ordered Sn₀.₂₅Ge₀.₁₂₅Si₀.₆₂₅ (Cmm2, orthorhombic) by GFN1-xTB (tight binding) (remark: without LO-TO splitting) → highest-frequency Γ mode without LO–TO splitting 467 1/cm
Na₃NbSe₄ (I4̄3m, cubic) by PBE → harmonic average of the effective mass of holes over crystal directions 0.671 mₑ, elastic stiffness constant C11 35.72 GPa, elastic stiffness constant C12 12.02 GPa, elastic stiffness constant C44 -0.20 GPa
Hg₂BiCl (R3m, rhombohedral) by PET-OMat-S (machine-learned potential) → V/N 38.8 A^3/atom
orthorhombic MgSiN2 (Pna21) by RPBE → one-third of the trace of the high-frequency dielectric tensor 4.298
Ba₂TiSnO₆ (P4mm, tetragonal), +1% equibiaxial strain in (001) by rigid-ion Morse (force field) (remark: doubtful) → V/N 13.6 A^3/atom
Au₄In₇Sn (P4̄3m, cubic) by r2SCAN+D3(BJ) (remark: doubtful: it includes the strain energy of another functional's geometry) → enthalpy of formation -0.26 eV per atom
wurtzite CdS (P63mc), +3% uniaxial strain along [11-20] by MACE-MPA-0+D3(BJ) (machine-learned potential) (remark: without LO-TO splitting) → highest-frequency Γ mode without LO–TO splitting 289 1/cm [lab value: CdS (F-43m): highest zone-centre phonon 246 cm⁻¹ (film, 4.1 nm, 100 K, in situ resonant Raman)]
KSrCO₃F (P6̄m2, hexagonal), ε_[0001] = +0.75%, uniaxial by HSE06@PBE → theoretical minimum direct band gap 5.973 eV [lab value: unstrained KSrCO3F (P-6m2): optical gap 6.36 eV (single crystal, UV transmission cut-off wavelength)]